Relaxed structures from a DFT study of Fe on C's site in SiC (F-43m)

They can include metastable forms and reference structures, such as a clean host or a free molecule. Learned potentials proposed many of the starting structures, and made any amorphous part.

A periodic cell (C71FeSi72, charge +2, atomic moments summing to 1.9 μB), relaxed in r2SCAN:
144
Lattice="-8.7134 -6.535 6.535 -8.7134 -6.535 -6.535 8.7134 -6.535 6.535" pbc="T T T"
Si -6.402 -6.669 -4.08
C -7.641 -7.676 -3.206
C -5.397 -5.43 -3.206
Si -13.055 -10.876 -2.189
Si -10.888 -8.714 -2.18
Si -8.719 -6.541 -2.156
Si -6.524 -8.76 -2.132
Si -4.314 -6.547 -2.131
C -14.175 -11.984 -1.075
C -11.978 -9.801 -1.087
C -7.629 -9.823 -1.071
C -3.272 -9.797 -1.091
C -9.805 -7.629 -1.083
C -5.442 -7.631 -1.079
C -3.253 -5.441 -1.067
Si -13.032 -13.068 0.004
Si -10.883 -10.893 -0.003
Si -6.534 -10.905 0.009
Si -2.199 -10.883 -0.004
Si -8.715 -8.72 0.006
Si -4.354 -8.718 0.012
Si -6.537 -6.539 0.004
Si -2.17 -6.537 0.013
Si -4.367 -4.367 0.01
Si -0.004 -4.366 0.001
Si -2.225 -2.224 -0.008
Fe -15.74 -12.581 0.491
C -14.174 -14.147 1.088
C -11.981 -11.977 1.091
C -7.628 -11.985 1.086
C -3.263 -11.983 1.089
C -9.805 -9.806 1.09
C -5.446 -9.807 1.092
C -1.054 -9.835 1.062
C -7.626 -7.627 1.09
C -3.253 -7.637 1.094
C 1.091 -7.62 1.084
C -5.449 -5.458 1.096
C -1.086 -5.448 1.098
C -3.283 -3.288 1.101
C 1.086 -3.274 1.094
C -1.147 -1.141 1.106
Si 0.059 -10.952 2.118
Si -13.058 -15.264 2.196
Si -10.887 -13.073 2.178
Si -6.534 -13.061 2.168
Si -2.197 -13.076 2.186
Si -13.053 -10.887 2.182
Si -8.716 -10.897 2.176
Si -4.356 -10.893 2.177
Si -10.892 -8.716 2.173
Si -6.537 -8.718 2.174
Si -2.157 -8.733 2.175
Si 2.181 -8.69 2.183
Si -4.351 -6.545 2.178
Si 0.005 -6.536 2.182
Si -2.179 -4.366 2.186
Si 2.179 -4.37 2.181
Si -0.003 -2.202 2.184
C -7.63 -14.141 3.25
C -1.053 -12.008 3.234
C 1.116 -9.837 3.231
C -11.98 -14.16 3.27
C -3.271 -14.163 3.271
C -9.809 -11.979 3.266
C -5.446 -11.978 3.264
C -11.98 -9.801 3.27
C -7.627 -9.799 3.27
C -3.254 -9.811 3.26
C -9.805 -7.624 3.263
C -5.444 -7.632 3.269
C -1.079 -7.638 3.261
C 3.27 -7.618 3.268
C -3.271 -5.457 3.277
C 1.093 -5.451 3.271
C -1.089 -3.274 3.273
C 3.266 -3.274 3.269
Si -6.525 -15.202 4.312
Si -2.155 -10.896 4.337
Si -8.732 -8.726 4.343
Si 0.01 -8.733 4.339
Si -6.539 -6.535 4.318
Si -10.888 -15.251 4.357
Si -8.718 -13.064 4.351
Si -4.352 -13.06 4.35
Si -10.892 -10.895 4.357
Si -6.537 -10.895 4.351
Si 2.183 -10.883 4.378
Si -4.349 -8.722 4.35
Si 4.349 -8.715 4.355
Si -2.17 -6.548 4.354
Si 2.18 -6.537 4.362
Si 0.001 -4.369 4.362
Si 4.356 -4.361 4.36
C -7.641 -16.277 5.395
C -9.807 -14.152 5.443
C -5.44 -14.149 5.438
C -7.628 -11.978 5.441
C -3.252 -11.977 5.432
C 1.092 -11.982 5.445
C -9.805 -9.805 5.449
C -5.445 -9.802 5.441
C -1.079 -9.81 5.434
C -3.269 -7.629 5.444
C 1.092 -7.639 5.435
C 5.441 -7.629 5.441
C -1.092 -5.456 5.444
C 3.271 -5.448 5.448
C 3.27 -9.802 5.453
C -7.624 -7.613 5.461
Si -6.402 -17.152 6.401
Si 8.438 -6.669 6.401
Si -8.719 -15.225 6.529
Si -4.315 -15.201 6.522
Si -6.537 -13.064 6.526
Si -2.169 -13.059 6.531
Si -4.351 -10.895 6.525
Si 0.006 -10.889 6.536
Si -6.54 -8.756 6.54
Si -2.17 -8.719 6.526
Si 2.18 -8.712 6.538
Si 0.003 -6.545 6.528
Si 4.355 -6.537 6.536
C -5.398 -16.276 7.64
C -3.252 -14.139 7.627
C -5.447 -11.979 7.612
C -1.086 -11.973 7.622
C -3.272 -9.797 7.615
C 1.092 -9.802 7.626
C -1.093 -7.626 7.619
C 3.269 -7.623 7.624
Si -4.365 -13.064 8.703
Si -0.004 -13.07 8.704
Si -2.179 -10.888 8.706
Si 2.177 -10.892 8.709
Si -0.001 -8.709 8.705
Si 4.353 -8.713 8.712
C -3.283 -11.973 9.784
C 1.084 -11.982 9.802
C -1.09 -9.8 9.798
C 3.266 -9.804 9.803
Si -2.222 -13.08 10.847
Si -0.004 -10.888 10.872
C -1.149 -11.964 11.932

A periodic cell (C71FeSi72, charge +1, atomic moments summing to 1.1 μB), relaxed in r2SCAN:
144
Lattice="-8.7134 -6.535 6.535 -8.7134 -6.535 -6.535 8.7134 -6.535 6.535" pbc="T T T"
Si -6.399 -6.597 -4.106
C -9.796 -9.801 -3.266
C -7.622 -7.658 -3.213
C -5.374 -5.424 -3.172
Si -13.072 -10.89 -2.177
Si -10.89 -8.715 -2.181
Si -8.712 -6.544 -2.161
Si -6.524 -8.745 -2.143
Si -4.312 -6.547 -2.124
C -11.981 -9.805 -1.091
C -7.624 -9.818 -1.073
C -3.277 -9.794 -1.095
C -9.804 -7.629 -1.085
C -5.441 -7.631 -1.072
C -3.248 -5.444 -1.059
Si -13.038 -13.069 0.001
Si -10.889 -10.895 -0.004
Si -6.533 -10.902 0.007
Si -2.204 -10.884 -0.015
Si -8.715 -8.719 0.004
Si -4.354 -8.718 0.01
Si -6.536 -6.539 0.009
Si -2.167 -6.538 0.015
Si -4.361 -4.365 0.014
Si -0.007 -4.364 0.004
Si -2.213 -2.21 -0.009
Fe -15.706 -12.722 0.457
C -14.16 -14.158 1.09
C -5.445 -14.157 1.093
C -11.985 -11.979 1.09
C -7.626 -11.985 1.087
C -3.266 -11.984 1.086
C -9.805 -9.808 1.086
C -5.445 -9.807 1.093
C -1.052 -9.844 1.061
C -7.628 -7.627 1.091
C -3.251 -7.64 1.096
C 1.089 -7.624 1.087
C -5.448 -5.455 1.099
C -1.085 -5.449 1.103
C -3.278 -3.281 1.099
C 1.086 -3.276 1.094
C -1.138 -1.124 1.088
Si 0.081 -10.976 2.098
Si -13.064 -15.255 2.187
Si -10.891 -13.071 2.176
Si -6.536 -13.065 2.174
Si -2.191 -13.08 2.178
Si -13.065 -10.889 2.182
Si -8.718 -10.896 2.176
Si -4.356 -10.896 2.176
Si -10.895 -8.718 2.171
Si -6.538 -8.719 2.175
Si -2.151 -8.739 2.172
Si 2.186 -8.7 2.178
Si -4.349 -6.545 2.18
Si 0.007 -6.537 2.183
Si -2.177 -4.36 2.188
Si 2.179 -4.366 2.182
Si 0.006 -2.179 2.176
C -1.049 -12.011 3.229
C 1.12 -9.846 3.231
C -11.978 -14.159 3.27
C -3.27 -14.161 3.27
C -7.628 -14.147 3.257
C -9.808 -11.982 3.265
C -5.447 -11.978 3.266
C -11.98 -9.803 3.268
C -7.63 -9.801 3.269
C -3.253 -9.813 3.259
C -9.81 -7.627 3.259
C -5.443 -7.634 3.264
C -1.076 -7.642 3.262
C 3.268 -7.622 3.267
C -3.269 -5.455 3.277
C 1.094 -5.451 3.273
C 3.267 -3.27 3.267
Si -6.532 -15.222 4.332
Si -2.153 -10.901 4.332
Si -4.348 -8.72 4.349
Si 0.015 -8.739 4.337
Si -6.541 -6.535 4.32
Si -10.889 -15.249 4.354
Si -8.719 -13.068 4.353
Si -4.356 -13.066 4.352
Si -10.892 -10.896 4.359
Si -6.541 -10.895 4.352
Si 2.191 -10.886 4.386
Si -8.729 -8.718 4.351
Si 4.349 -8.719 4.355
Si -2.168 -6.547 4.353
Si 2.182 -6.539 4.361
Si 0.004 -4.362 4.36
Si 4.354 -4.361 4.353
C -7.634 -16.292 5.413
C -9.808 -14.156 5.446
C -5.445 -14.151 5.44
C -7.631 -11.979 5.443
C -3.254 -11.98 5.43
C -9.805 -9.806 5.447
C -5.444 -9.804 5.436
C -1.079 -9.814 5.432
C -7.628 -7.622 5.444
C -3.263 -7.632 5.441
C 1.093 -7.64 5.436
C 5.435 -7.631 5.438
C -1.088 -5.454 5.444
C 3.27 -5.448 5.447
C 1.092 -11.984 5.451
C 3.271 -9.798 5.461
C -5.456 -5.468 5.45
Si 8.464 -6.595 6.398
Si -6.484 -17.267 6.48
Si -8.714 -15.235 6.524
Si -4.337 -15.224 6.523
Si -6.541 -13.067 6.528
Si -2.175 -13.067 6.53
Si -4.352 -10.895 6.524
Si 0.004 -10.892 6.536
Si -6.541 -8.757 6.538
Si -2.169 -8.72 6.525
Si 2.18 -8.712 6.543
Si 0.004 -6.544 6.529
Si 4.354 -6.539 6.534
C -5.415 -16.293 7.631
C -3.261 -14.15 7.619
C -5.451 -11.98 7.61
C -1.091 -11.978 7.619
C -3.271 -9.799 7.614
C 1.089 -9.802 7.626
C -1.093 -7.625 7.617
Si -4.369 -13.07 8.697
Si -0.008 -13.07 8.707
Si -2.182 -10.889 8.705
Si 2.175 -10.891 8.714
Si -0.002 -8.709 8.709
Si 4.353 -8.716 8.716
C -3.291 -11.978 9.774
C 1.08 -11.982 9.802
C -1.091 -9.801 9.795
C 3.265 -9.805 9.805
Si -2.23 -13.081 10.843
Si -0.006 -10.886 10.883
C -1.185 -11.958 11.906

A periodic cell (C71FeSi72, charge +3, atomic moments summing to 2.7 μB), relaxed in r2SCAN:
144
Lattice="-8.7134 -6.535 6.535 -8.7134 -6.535 -6.535 8.7134 -6.535 6.535" pbc="T T T"
C -9.79 -7.61 -5.423
Si -6.462 -6.742 -4.282
C -5.44 -5.436 -3.26
C -7.643 -7.664 -3.244
Si -10.89 -8.713 -2.182
Si -6.53 -8.748 -2.154
Si -4.335 -6.567 -2.157
Si -8.721 -6.543 -2.166
C -5.448 -11.981 -1.088
C -11.982 -9.808 -1.093
C -7.63 -9.814 -1.084
C -3.273 -9.804 -1.094
C -9.805 -7.628 -1.089
C -5.452 -7.627 -1.091
C -3.271 -5.442 -1.095
Si -8.719 -13.067 0.002
Si -4.367 -13.068 0.002
Si -10.879 -10.89 -0.008
Si -6.54 -10.897 0.005
Si -2.208 -10.888 -0.001
Si -8.714 -8.719 0.001
Si -4.362 -8.719 0.002
Si -6.538 -6.545 0.01
Si -2.179 -6.537 -0.002
Si -4.35 -4.359 0.011
Si -2.185 -2.186 -0.004
C -5.448 -14.158 1.089
C -11.97 -11.989 1.082
C -7.628 -11.983 1.088
C -3.273 -11.981 1.089
C -9.806 -9.803 1.091
C -5.45 -9.805 1.086
C -1.128 -9.778 1.071
C -7.628 -7.628 1.088
C -3.278 -7.618 1.082
C 1.082 -7.615 1.08
C -5.449 -5.445 1.085
C -1.094 -5.445 1.083
C -3.262 -3.264 1.092
C 1.086 -3.273 1.089
Fe 1.977 -11.093 1.979
Si -10.878 -13.078 2.18
Si -6.539 -13.065 2.173
Si -2.21 -13.073 2.183
Si -12.959 -10.887 2.183
Si -8.713 -10.893 2.177
Si -4.369 -10.891 2.178
Si -10.88 -8.706 2.175
Si -6.539 -8.719 2.172
Si -2.214 -8.69 2.185
Si 2.183 -8.601 2.184
Si -8.714 -6.538 2.172
Si -4.365 -6.535 2.172
Si -0.01 -6.525 2.176
Si -2.177 -4.362 2.175
Si 2.175 -4.364 2.179
Si -0.005 -2.209 2.184
Si -0.208 -10.818 2.253
C -11.981 -14.164 3.263
C -7.629 -14.153 3.257
C -3.274 -14.166 3.267
C -9.805 -11.979 3.268
C -5.449 -11.983 3.265
C -1.13 -12 3.291
C -11.968 -9.787 3.282
C -7.625 -9.8 3.269
C -3.277 -9.802 3.268
C 1.098 -9.797 3.273
C -9.801 -7.619 3.273
C -5.45 -7.63 3.26
C -1.094 -7.625 3.261
C 3.28 -7.607 3.283
C -3.266 -5.452 3.255
C 1.084 -5.449 3.265
C -1.096 -3.275 3.268
C 3.267 -3.275 3.266
Si -6.531 -15.226 4.323
Si -6.538 -10.897 4.35
Si -8.719 -8.723 4.346
Si -6.534 -6.54 4.326
Si -4.336 -4.351 4.325
Si -10.889 -15.254 4.358
Si -8.713 -13.068 4.351
Si -4.362 -13.068 4.351
Si -10.879 -10.893 4.363
Si -2.214 -10.885 4.379
Si -4.367 -8.714 4.355
Si -0.035 -8.693 4.378
Si 4.363 -8.703 4.368
Si -2.183 -6.532 4.356
Si 2.169 -6.522 4.367
Si -0.003 -4.363 4.358
Si 4.352 -4.36 4.359
Si 2.183 -10.885 4.469
C -7.644 -16.315 5.406
C -9.804 -14.159 5.442
C -5.452 -14.161 5.442
C -7.627 -11.98 5.441
C -5.45 -9.81 5.44
C -1.095 -9.809 5.446
C -3.27 -7.628 5.441
C 1.085 -7.629 5.442
C -5.424 -5.466 5.407
C -1.093 -5.449 5.443
C -9.791 -18.494 5.458
C -3.279 -11.988 5.452
C 1.079 -11.988 5.455
C -9.8 -9.796 5.451
C 3.28 -9.787 5.464
C -7.605 -7.611 5.459
C 5.451 -7.619 5.452
Si -6.462 -17.353 6.329
Si -8.811 -6.631 6.438
Si -8.721 -15.236 6.527
Si -4.337 -15.227 6.502
Si -6.536 -13.058 6.524
Si -2.18 -13.072 6.532
Si -8.713 -10.898 6.532
Si -4.364 -10.897 6.535
Si -0.012 -10.892 6.547
Si -6.533 -8.745 6.53
Si -2.183 -8.713 6.538
Si 2.17 -8.703 6.548
Si -4.344 -6.542 6.527
C -5.441 -16.332 7.634
C -3.273 -14.164 7.628
C -5.449 -11.983 7.625
C -1.095 -11.987 7.625
C -3.265 -9.814 7.618
C 1.085 -9.804 7.622
C -5.425 -7.662 7.604
C -1.092 -7.627 7.621
Si -4.351 -13.059 8.71
Si -2.178 -10.895 8.709
Si 2.175 -10.892 8.705
Si -4.336 -8.745 8.72
Si -0.002 -8.711 8.708
Si 4.351 -8.713 8.71
C -3.264 -11.978 9.806
C 1.086 -11.982 9.797
C -1.096 -9.802 9.794
C 3.266 -9.805 9.795
Si -2.187 -13.075 10.884
Si -0.005 -10.887 10.86

A periodic cell (C35FeSi36, charge +3, net moment 3 μB), relaxed in HSE06:
72
Lattice="0 -4.3567 8.7134 8.7134 0 4.3567 -4.3567 8.7134 0" pbc="T T T"
C -1.142 3.282 1.061
Fe 1.942 1.937 1.944
Si -2.222 4.367 2.179
Si 0.013 6.497 2.173
Si 2.261 -0.246 2.263
Si -0.242 2.258 2.261
C 1.058 -1.147 3.286
C -1.147 1.058 3.283
C 3.258 1.077 3.255
C 1.087 3.256 3.251
C -1.098 5.428 3.255
C 3.273 5.448 3.27
C 1.083 7.611 3.253
Si 2.166 6.521 4.342
Si -0.018 -0.016 4.354
Si 4.361 -0.035 4.357
Si 2.173 2.175 4.444
Si 6.507 2.164 4.35
Si 4.35 4.345 4.354
Si -0.032 4.351 4.36
Si -2.186 6.49 4.373
C 3.255 -1.105 5.429
C 1.066 1.078 5.434
C 5.424 1.077 5.43
C -1.102 3.244 5.435
C 3.268 3.263 5.448
C -3.283 5.419 5.442
C 1.099 5.427 5.415
C 5.425 5.44 5.434
C 3.269 7.63 5.452
Si -0.016 -2.191 6.497
Si 2.175 0.007 6.502
Si 6.497 -0.014 6.525
Si -0.016 2.167 6.535
Si 4.35 2.167 6.534
Si -2.186 4.338 6.507
Si 2.169 4.347 6.532
Si 0.017 6.524 6.493
Si 4.337 6.502 6.528
C 1.058 -1.08 7.569
C 5.43 -1.111 7.61
C -1.102 1.072 7.61
C 3.253 1.074 7.611
C -3.257 3.266 7.63
C 1.08 3.254 7.609
C 5.431 3.255 7.619
C -1.067 5.412 7.573
C 3.253 5.431 7.611
Si 2.258 -2.104 8.471
Si 6.535 -2.19 8.69
Si -0.014 -0.006 8.696
Si 4.356 -0.001 8.679
Si -2.186 2.14 8.702
Si 2.172 2.175 8.694
Si 6.49 2.171 8.729
Si 0.009 4.338 8.699
Si 4.34 4.344 8.7
C 5.456 -3.288 9.787
C 3.258 -1.109 9.796
C 7.607 -1.103 9.786
C 1.083 1.075 9.777
C 5.419 1.069 9.812
C -1.07 3.213 9.772
C 3.262 3.252 9.793
Si 4.45 -2.19 10.882
Si 6.532 -0.012 10.88
Si 2.179 0.085 10.881
Si 4.343 2.166 10.874
Si 2.176 4.328 10.873
C 7.626 -3.264 11.984
C 5.445 -1.094 11.978
Si 4.261 4.256 12.971

A periodic cell (C35FeSi36, charge +2, net moment 2 μB), relaxed in HSE06:
72
Lattice="0 -4.3567 8.7134 8.7134 0 4.3567 -4.3567 8.7134 0" pbc="T T T"
C -1.053 3.238 1.074
Si 0.062 2.119 2.123
Si -2.158 4.334 2.185
Si 2.18 4.38 2.189
Si 0.004 6.524 2.197
Si 2.319 -0.135 2.467
C -1.049 1.073 3.248
C 1.115 3.239 3.236
C 1.075 -1.138 3.337
C 3.318 1.112 3.333
C -1.083 5.432 3.272
C 3.269 5.452 3.28
C 1.088 7.621 3.273
Si 4.076 8.575 4.225
Si -2.153 2.185 4.347
Si 0.004 4.328 4.344
Si -0.003 0.002 4.385
Si 4.403 -0.003 4.402
Si 2.187 2.2 4.377
Si 6.519 2.192 4.363
Si 4.353 4.357 4.368
Si -2.164 6.491 4.4
Si 2.141 6.493 4.361
C 1.088 1.111 5.439
C -1.082 3.265 5.448
C 3.275 -1.091 5.454
C 5.466 1.095 5.471
C 3.271 3.276 5.461
C -3.276 5.432 5.465
C 1.077 5.42 5.45
C 5.453 5.431 5.461
C 3.216 7.575 5.476
Si -0.004 -2.175 6.529
Si 4.37 -2.171 6.535
Si 2.192 0.047 6.503
Si 0.001 2.186 6.543
Si 4.365 2.19 6.544
Si -2.184 4.351 6.51
Si 2.183 4.356 6.548
Si 4.363 6.511 6.55
Si 6.533 0 6.557
C 5.445 -1.088 7.637
C 1.071 -1.026 7.581
C -1.094 1.102 7.632
C 3.273 1.099 7.626
C 1.085 3.271 7.633
C 5.459 3.265 7.629
C -1.109 5.446 7.642
C 3.267 5.446 7.637
C -3.27 3.281 7.653
Si 2.317 -1.897 8.579
Si 6.542 -2.171 8.72
Si -0.007 0.023 8.717
Si 4.394 0.047 8.713
Si -2.188 2.143 8.732
Si 2.179 2.182 8.715
Si 4.358 4.35 8.713
Si 0.027 4.364 8.719
Fe 1.688 -3.868 9.207
C 5.432 -3.255 9.797
C 7.618 -1.083 9.817
C 3.313 -1.024 9.827
C 1.085 1.099 9.806
C 5.47 1.117 9.814
C -1.106 3.285 9.812
C 3.265 3.269 9.805
Si 4.371 -2.167 10.9
Si 6.534 0.008 10.906
Si 4.348 2.176 10.885
Si 2.143 4.35 10.858
C 7.563 -3.247 11.942
C 5.441 -1.077 11.99

A periodic cell (C35FeSi36, charge +1, net moment 1 μB), relaxed in HSE06 with forces of up to 0.13 eV/Å left:
72
Lattice="0 -4.3567 8.7134 8.7134 0 4.3567 -4.3567 8.7134 0" pbc="T T T"
C -1.065 3.229 1.073
Si 0.07 2.089 2.098
Si -2.17 4.328 2.184
Si 2.167 4.374 2.183
Si -0.021 6.531 2.192
Si 2.303 -0.047 2.435
C -1.056 1.069 3.241
C 1.102 3.228 3.231
C 1.081 -1.118 3.325
C -1.099 5.429 3.271
C 3.249 5.453 3.275
C 1.067 7.619 3.272
C 3.33 1.12 3.371
Si 4.072 8.651 4.22
Si -2.167 2.178 4.341
Si -0.011 4.321 4.338
Si -0.009 0.001 4.38
Si 4.388 -0.005 4.413
Si 2.178 2.197 4.385
Si 6.496 2.195 4.354
Si 4.336 4.364 4.365
Si -2.181 6.502 4.391
Si 2.13 6.503 4.36
C 1.079 1.104 5.447
C -1.099 3.259 5.443
C 1.059 5.42 5.446
C 3.26 -1.097 5.461
C 5.456 1.096 5.476
C 3.258 3.283 5.464
C -3.296 5.438 5.462
C 5.44 5.429 5.462
C 3.204 7.588 5.456
Si -0.023 -2.171 6.538
Si 4.34 -2.184 6.547
Si 2.172 0.024 6.523
Si -0.012 2.184 6.54
Si 4.348 2.186 6.545
Si -2.203 4.352 6.509
Si 2.166 4.363 6.546
Si 4.356 6.536 6.541
Si 6.522 -0.005 6.553
C 5.427 -1.091 7.632
C 1.062 -1.042 7.601
C -1.107 1.1 7.629
C 3.256 1.097 7.625
C -3.293 3.272 7.639
C 1.073 3.271 7.629
C 5.442 3.263 7.628
C -1.125 5.429 7.632
C 3.256 5.456 7.629
Si 6.522 -2.169 8.718
Si 2.216 -2.016 8.668
Si -0.018 0.016 8.714
Si 4.361 0.029 8.713
Si -2.202 2.141 8.729
Si 2.162 2.179 8.713
Si -0.001 4.364 8.712
Si 4.341 4.356 8.711
Fe 1.688 -4.011 9.176
C 5.402 -3.254 9.787
C 7.603 -1.079 9.811
C 3.28 -1.036 9.816
C 1.067 1.099 9.808
C 5.446 1.113 9.804
C -1.111 3.276 9.812
C 3.244 3.271 9.799
Si 4.342 -2.164 10.899
Si 6.517 0.013 10.898
Si 4.333 2.183 10.887
Si 2.11 4.353 10.851
C 7.505 -3.237 11.911
C 5.422 -1.068 11.984

A periodic cell (C35FeSi36, charge -2), relaxed in HSE06:
72
Lattice="0 -4.3567 8.7134 8.7134 0 4.3567 -4.3567 8.7134 0" pbc="T T T"
C -1.146 3.288 1.109
Si 2.17 0.017 2.168
Si 0.01 2.18 2.173
Si 2.154 4.33 2.213
Si -2.202 4.361 2.195
Si -0.005 6.505 2.197
C 1.075 -1.099 3.281
C -1.098 1.091 3.287
C 3.286 1.074 3.321
C 1.071 3.287 3.323
C -1.105 5.431 3.289
C 3.253 5.435 3.278
C 1.083 7.601 3.278
Si -0.01 -0.005 4.362
Si 4.359 -0.014 4.37
Si 2.172 2.177 4.364
Si 6.526 2.173 4.37
Si -0.015 4.355 4.39
Si 4.345 4.354 4.363
Si -2.194 6.532 4.359
Si 2.179 6.529 4.37
C 3.257 -1.101 5.421
C 3.26 7.618 5.445
C 1.08 1.088 5.451
C 5.446 1.077 5.471
C -1.105 3.256 5.456
C 3.264 3.266 5.455
C -3.282 5.432 5.463
C 5.423 5.449 5.461
C 1.088 5.451 5.459
Si 4.352 -2.16 6.548
Si 2.195 -0.005 6.539
Si 6.558 -0.004 6.55
Si -0.014 2.171 6.547
Si 4.353 2.186 6.546
Si 2.167 4.349 6.549
Si 4.341 6.544 6.544
Si -0.036 -2.206 6.553
Si -2.212 4.32 6.554
C 0.998 -1.083 7.614
C 5.484 -1.101 7.63
C -1.103 1.08 7.633
C 3.261 1.117 7.63
C -3.297 3.215 7.607
C 1.078 3.253 7.636
C 5.439 3.263 7.642
C -1.081 5.354 7.607
C 3.259 5.431 7.638
Si 2.655 -1.703 8.236
Si 0.011 -4.34 8.719
Si 6.53 -2.188 8.723
Si -0.032 -0.016 8.741
Si 4.351 -0.018 8.689
Si -2.193 2.174 8.72
Si 2.168 2.173 8.72
Si 6.534 2.169 8.721
Si -0.028 4.32 8.737
Si 4.342 4.34 8.728
Fe 1.422 -2.918 9.465
C 5.418 -3.285 9.802
C 7.61 -1.102 9.811
C 1.088 1.061 9.815
C 5.435 1.08 9.802
C -1.076 3.209 9.826
C 3.249 3.252 9.813
C 3.28 -1.088 9.893
Si 4.341 -2.207 10.924
Si 6.521 -0.01 10.899
Si 4.342 2.152 10.891
Si 2.151 4.339 10.895
C 7.565 -3.285 11.964
C 5.437 -1.097 11.994

A periodic cell (C35FeSi36, charge +4), relaxed in HSE06 with forces of up to 0.16 eV/Å left:
72
Lattice="0 -4.3567 8.7134 8.7134 0 4.3567 -4.3567 8.7134 0" pbc="T T T"
C -1.1 3.278 1.087
Si -2.221 4.378 2.217
Si 2.16 4.407 2.196
Si -0.01 6.526 2.228
Si 2.219 -0.053 2.313
Si -0.199 2.376 2.376
C 1.062 -1.08 3.286
C -1.098 1.087 3.279
C 3.249 1.112 3.279
C 1.093 3.285 3.273
C -1.114 5.457 3.288
C 3.246 5.461 3.295
C 1.065 7.642 3.278
Si 4.22 8.658 4.321
Si -0.006 0.01 4.392
Si 4.351 0.015 4.38
Si 2.167 2.191 4.385
Si 6.499 2.186 4.371
Si 4.332 4.347 4.364
Si -0.021 4.393 4.387
Si -2.189 6.55 4.38
Si 2.146 6.542 4.367
C -1.085 3.262 5.441
C -3.297 5.466 5.441
C 3.245 -1.071 5.461
C 1.075 1.108 5.452
C 5.427 1.104 5.46
C 3.25 3.277 5.451
C 5.42 5.436 5.46
C 1.069 5.459 5.469
C 3.24 7.632 5.471
Si -2.236 4.32 6.402
Si -0.013 -2.162 6.545
Si 4.369 -2.113 6.53
Si 2.177 0.048 6.534
Si 6.502 0.019 6.541
Si -0.004 2.177 6.547
Si 4.337 2.196 6.544
Si 2.183 4.37 6.536
Si 4.342 6.538 6.546
C 1.067 -1.043 7.624
C -1.087 1.067 7.617
C 3.26 1.107 7.638
C -3.229 3.248 7.646
C 1.102 3.265 7.617
C 5.426 3.275 7.641
C -1.105 5.461 7.644
C 3.253 5.459 7.626
C 5.436 -1.066 7.654
Si 6.543 -2.161 8.718
Si 2.219 -1.949 8.681
Si -0.006 0.031 8.729
Si 4.359 0.046 8.721
Si -2.181 2.047 8.714
Si 2.184 2.185 8.727
Si 6.494 2.195 8.736
Si 4.325 4.368 8.71
Si 0.142 4.314 8.766
Fe -2.242 4.555 8.778
C 5.455 -3.242 9.824
C 7.619 -1.083 9.811
C 3.265 -1.029 9.838
C 1.064 1.122 9.813
C 5.443 1.11 9.837
C -1.107 3.247 9.766
C 3.261 3.282 9.826
Si 4.348 -2.163 10.904
Si 6.525 -0.014 10.898
Si 4.306 2.162 10.9
Si 2.168 4.361 10.908
C 7.613 -3.246 12.002
C 5.431 -1.085 11.989

A periodic cell (C35FeSi36, charge +4, net moment 2 μB), relaxed in HSE06 with forces of up to 0.11 eV/Å left:
72
Lattice="0 -4.3567 8.7134 8.7134 0 4.3567 -4.3567 8.7134 0" pbc="T T T"
C -1.09 3.275 1.08
Si -2.213 4.37 2.21
Si 2.166 4.402 2.189
Si 0.007 6.529 2.221
Si -0.168 2.348 2.346
Si 2.292 -0.107 2.432
C 1.058 -1.099 3.31
C -1.088 1.083 3.274
C 3.278 1.129 3.31
C 1.099 3.278 3.264
C -1.106 5.455 3.279
C 3.255 5.46 3.287
C 1.073 7.643 3.285
Si 4.104 8.599 4.242
Si -0.009 0.011 4.398
Si 4.37 0.014 4.402
Si 2.167 2.2 4.392
Si 6.495 2.195 4.37
Si -0.017 4.382 4.378
Si 4.332 4.351 4.366
Si -2.185 6.527 4.394
Si 2.138 6.522 4.362
C 1.073 1.113 5.449
C -1.09 3.264 5.443
C -3.294 5.453 5.45
C 3.251 -1.075 5.459
C 5.439 1.108 5.468
C 3.253 3.279 5.456
C 1.069 5.446 5.468
C 5.426 5.437 5.461
C 3.221 7.614 5.481
Si -2.191 4.361 6.437
Si -0.013 -2.165 6.534
Si 4.369 -2.126 6.529
Si 2.178 0.054 6.521
Si -0.005 2.186 6.547
Si 4.341 2.197 6.547
Si 2.182 4.365 6.542
Si 4.343 6.529 6.549
Si 6.504 0.02 6.55
C 5.435 -1.072 7.646
C 1.064 -1.043 7.608
C -1.09 1.083 7.624
C 3.258 1.105 7.635
C -3.269 3.27 7.639
C 1.092 3.269 7.623
C 5.434 3.272 7.638
C -1.098 5.443 7.627
C 3.254 5.458 7.631
Si 2.292 -1.921 8.603
Si 6.538 -2.159 8.718
Si 0 0.031 8.724
Si 4.372 0.051 8.714
Si -2.188 2.065 8.72
Si 2.177 2.19 8.72
Si 6.505 2.199 8.735
Si 0.103 4.367 8.715
Si 4.334 4.365 8.71
Fe -2.386 4.565 8.923
C 5.441 -3.24 9.812
C 7.615 -1.082 9.813
C 3.277 -1.034 9.833
C 1.072 1.116 9.812
C 5.446 1.108 9.828
C -1.103 3.277 9.805
C 3.254 3.284 9.813
Si 4.36 -2.157 10.904
Si 6.528 -0.005 10.897
Si 4.312 2.172 10.878
Si 2.144 4.359 10.878
C 7.579 -3.234 11.977
C 5.433 -1.073 11.991
